With AM05, we obtain for WC-type NbN a density of states within about 0.2 eV of the Fermi level of 0.118 states/eV per atom, a shear modulus (Hill average) of 229.4 GPa, a Young's modulus (Hill average) of 560.3 GPa, an elastic constant C11 of 604.5 GPa, an elastic constant C12 of 214.9 GPa and an elastic constant C13 of 144.1 GPa. When NbN (hexagonal epsilon, P63/mmc) is measured, the shear modulus is 201 GPa (ceramic, 300 K, ultrasonic measurements). When NbN (ε, hexagonal, P63/mmc) is measured, the Young's modulus is 483.4 GPa.